Simulation summary

r2SCAN gives Ba3CeAcO6 [P3m1] a V/N of 19.4 Å³/atom.
PBE predicts that MnFeCo$_2$P$_2$ [P2$_1$/m] has a V/N of 11.1 Å³/atom.
r2SCAN predicts that Sr$_3$NiH$_2$O$_3$ [P4/mmm] has a V/N of 13.2 Å³/atom.
r2SCAN predicts that Na$_8$Ag$_2$Hg$_2$S$_7$ [Fmm2] has a V/N of 23.2 Å³/atom.
PBE gives CsBaBr$_3$ [Cmcm] a V/N of 45.4 Å³/atom.
PBE gives B$_2$S$_2$O$_9$ [C2] a V/N of 12.6 Å³/atom.
r2SCAN gives 1T-titanium ditelluride a V/N of 28.8 Å³/atom. Experiment gives it a volume of 26.76 Å³/atom (diffraction).
r2SCAN+U gives Ar$_2$BiMoF$_6$ [Fm$\bar{3}$m] a V/N of 16.7 Å³/atom.